Computed values

Crystal & Symmetry & System & Theory & Computed bandgap energy [eV] & lab value \\
\hline
zirconium sulfide ZrS2 & #14 & (001) face, 9.3 Å thick film & DFT (PBEsol) & 1.0 & ZrS2 (P-3m1): band gap 1.68 eV (n-type) \\
ordered K0.5Na0.5NbO3 & #146 & - & HSE06@PBE & 4.3 & - \\
VMoGe4 & P21/m & (100) surface, 12.6 Å film & DFT (PBEsol) & 0.0 & - \\
ordered In0.5Ga0.5P & #156 & (11-20) face, 6.1 Å thick film & HSE06@PBE & 1.8 & bulk In0.5Ga0.5P (alloy, F-43m): band gap 1.9 eV (295 K) \\
scandium aluminum indium oxide ScAl2InO6 & #146 & - & DFT (PBE) & 3.6 & - \\
Pt-In-Al compound PtInAl & #216 & - & DFT (PBE) & 0.0 & - \\
ordered HgS0.2Te0.8 & #44 & (100) face, 4.5 Å thick film & DFT (PBEsol) & 1.3 & - \\
ordered Na3BSe2.5S0.5 & #1 & - & DFT (PBEsol) & 2.0 & - \\
strontium tin titanium oxide Sr2SnTiO6 & #123 & - & DFT (PBEsol) & 2.9 & - \\
In3Se2S & #8 & - & HSE06@PBE & 1.1 & - \\
orthorhombic ZnGeN2 & Pna21 & (100) surface, 5.4 Å film & DFT-LDA & 1.5 & bulk ZnGeN2 (orthorhombic, Pna21): band gap 3.3 eV \\
Ga2AlP3 & P3m1 & (11-20) surface, 3.9 Å film & HSE06@PBE & 2.8 & - \\
sodium silver oxide NaAgO & #216 & (110) face, 3.9 Å thick film & RPBE & 0.8 & - \\
ordered Mg0.4Cd0.4Hg0.2S & #160 & - & PBE+D3 & 1.2 & - \\
GeBiSbTe4 & #11 & - & rev-vdW-DF2 & 0.4 & GeBiSbTe4 (trigonal, R-3m): band gap 0.2 eV \\
ordered Sn0.5Ge0.5BiSbTe4 & #12 & - & DFT (PBEsol) & 0.2 & - \\